With LDA, we obtain for the (11-20) surface plane of GaAlN2 (P3m1) (4.7 Å film) a CBM depth below vacuum of 4.08 eV.
With HSE06, we obtain for the (11-20) surface plane of bismuth antimonide (R3m) (6.7 Å film) (remark: doubtful: the step to a band edge, which was taken from another method's bands, may not hold here) a CBM depth below vacuum of 4.21 eV.
With PBEsol, we obtain for a sheet of WSe2 a CBM depth below vacuum of 3.43 eV.
With PBE, we obtain for the (11-20) surface plane of In2AlSb3 (P3m1) (6.8 Å film) a CBM depth below vacuum of 4.40 eV.
With HSE06@PBE, we obtain for a sheet of Sn3GeO4 (I4mm) (2 layers) a CBM depth below vacuum of 3.14 eV.
With PBEsol, we obtain for the (010) surface of AlBNP (Cm) (6.1 Å film) a CBM depth below vacuum of 3.76 eV.
Calculations on the (11-20) surface plane of GaBP2 (R3m) (7.1 Å film) with HSE06@PBE yield a CBM depth below vacuum of 4.27 eV.
Calculations on a freestanding sheet of tin(II) oxide (Pmn2_1) (1 layer) with rev-vdW-DF2 yield a CBM depth below vacuum of 3.01 eV. Measurements on SnO (P4/nmm) find an electron affinity of 3.8 eV (printed film about 4 nm thick, UPS).
With r2SCAN, we obtain for the (100) surface plane of K2PdAs2 (Cmcm) (6.6 Å film) a CBM depth below vacuum of 1.01 eV.
With HSE06, we obtain for a freestanding sheet of Tl2Ti2AsPSe10 (Cm) (1 layer) a CBM depth below vacuum of 4.42 eV.
With LDA, we obtain for the (0001) surface plane of NaMo3S3 (P6_3/m) (4.4 Å film) a CBM depth below vacuum of 4.38 eV.
With PBE, we obtain for the (010) surface plane of SnGeSi (Cm) (4.2 Å film, hydrogen-capped) a CBM depth below vacuum of 3.20 eV.
Calculations on the (11-20) surface plane of Ga2In3As5 (R3m) (4.2 Å film) with LDA yield a CBM depth below vacuum of 3.72 eV.
With r2SCAN, we obtain for the (11-20) surface plane of WSiC2 (R3m) (6.2 Å film) a CBM depth below vacuum of 4.61 eV.
With PBE, we obtain for the (10-10) surface plane of lonsdaleite-type elemental tin (8.0 Å film, hydrogen-capped) a CBM depth below vacuum of 4.25 eV.
Calculations on a freestanding sheet of silicon(IV) sulfide with PBE yield a CBM depth below vacuum of 3.17 eV.
With PBEsol, we obtain for the (001) surface plane of Sc3Al2N5 (Immm) (7.6 Å film) a CBM depth below vacuum of 2.89 eV.
Calculations on a sheet of W3S5Se (Cm) (2 layers) with HSE06@PBE (remark: doubtful) yield a CBM depth below vacuum of 3.33 eV.
With r2SCAN+D3(BJ), we obtain for a freestanding sheet of In2SeS (P-3m1) (3 layers) (remark: doubtful) a CBM depth below vacuum of 4.65 eV.
With PBE, we obtain for the (100) surface plane of Ga5P2As3 (Imm2) (3.9 Å film) a CBM depth below vacuum of 3.49 eV.
With r2SCAN, we obtain for a freestanding sheet of monoclinic indium(II) selenide (1 layer) a CBM depth below vacuum of 3.59 eV. When InSe (layered, R3m) is measured, the electron affinity is 4.45 eV (few layers).
Calculations on the (100) surface plane of anatase-type zirconium(IV) oxide (I4_1/amd) (6.0 Å film) with PBE yield a CBM depth below vacuum of 2.91 eV. Experiment gives ZrO2 (phase not stated) an electron affinity of 2.07 eV.
Calculations on Cl on the O site (site 2 of 2) in a sheet of molybdenum dioxydibromide (25% Cl) with PBE yield a CBM depth below vacuum of 5.62 eV.
Calculations on a freestanding sheet of aluminium trichloride (C2/m) (2 layers) with HSE06@PBE yield a CBM depth below vacuum of 1.93 eV.
Calculations on a (110) film of MgZnO2 (about 8 Å thick ({100} on the underlying cubic axes), with Sn for the outermost Zn) with PBEsol yield a CBM depth below vacuum of 2.80 eV.
Calculations on the (010) surface plane of Ga2AlNP2 (Cm) (5.5 Å film) with PBE0@PBE yield a CBM depth below vacuum of 4.03 eV.
With PBEsol+D3, we obtain for the (11-20) surface plane of InGaSb2 (P3m1) (4.5 Å film) a CBM depth below vacuum of 3.58 eV.
With HSE06@PBE, we obtain for the (11-20) surface plane of yttrium monoaluminate (R-3c) (10.6 Å film) a CBM depth below vacuum of 2.13 eV.
Calculations on the (110) surface plane of GeSiO4 (C222_1) (10.2 Å film) with PBE yield a CBM depth below vacuum of 4.41 eV.
Calculations on a sheet of BiInSe3 (under -0.8% of biaxial strain in its plane) with LDA (remark: doubtful) yield a CBM depth below vacuum of 5.20 eV.
Calculations on the (010) surface of Cd5Se2Te3 (Cm) (6.9 Å film) with PBE yield a CBM depth below vacuum of 3.99 eV.
Calculations on the (11-20) surface plane of rhombohedral tetraaluminium tricarbide (8.4 Å film) with PBE yield a CBM depth below vacuum of 3.78 eV.